We ran PBEsol on Ga3PAsSb (Imm2, no. 44) and found that its average volume per atom is 23.6 Å³/atom.
When AlGaN2 (P4/mmm, no. 123) is calculated with PBE, the theoretical band gap is 1.01 eV.
When rutile germanium oxide is calculated with PBEsol, the average volume per atom is 9.5 Å³/atom. In experiments on it, the volume is 9.22 Å³/atom (diffraction).
We ran r²SCAN on YScAlN3 (Imm2) (+1.2% biaxial strain in the (001) plane) and found that its longest Sc–X distance (X = first-shell neighbor) is 2.365 Å and its (001) out-of-plane strain is -0.523 %.
We ran PBEsol on cubic germanium monotelluride (Fm-3m, no. 225) (remark: doubtful) and found that its theoretical band gap is 0.19 eV. Experimentally, GeTe (R3m) has an optical gap of 0.8 eV (crystalline, approximate absorption edge, probably Burstein-shifted above the true gap).
We ran PBEsol on Ni2InBiO6 (R3, no. 146) and found that its density of states within about 0.2 eV of the Fermi energy is 0.483 states/eV per atom.
When SnGeSi4N8 (Pm, no. 6) (+2.4% uniaxial strain along [100]) is calculated with PBE+D3, the effective mass of electrons is 0.46 m₀.
When YAgSeTe (R3m) is calculated with PET-OMat-S+D3(BJ) (machine-learned potential), the elastic stiffness c44 is 15.38 GPa.
When an isolated sheet of VSSe is calculated with PBE, the average nearest-neighbor distance ⟨d_NN⟩ is 2.409 Å, the thickness between the outermost atoms is 3.084 Å, the a-axis lattice constant is 3.259 Å and the average nearest-neighbor distance at the 6-coordinate V site is 2.434 Å.
We ran PBE+D3(BJ) on InGaS2 (P-6m2) (-3% uniaxial strain along [0001]) (remark: doubtful) and found that its ⟨ε_∞⟩ is 7.219 and its directionally averaged long-wavelength refractive index is 2.687.
We ran PBE on NiPdTi2Si4 (Pm, no. 6) (+3.6% uniaxial strain along [001]) and found that its theoretical band gap is 0.00 eV.
When Ti4S7Se (R3m, no. 160) (on the lattice of Ge4S7Se) is calculated with PBE (remark: doubtful), the Voigt–Reuss–Hill shear modulus is 20.55 GPa, the Hill Young's modulus E_H is 52.38 GPa, the elastic stiffness c11 is 71.30 GPa, the elastic stiffness c12 is 27.31 GPa, the elastic stiffness c13 is 16.78 GPa and the elastic stiffness c33 is 83.40 GPa.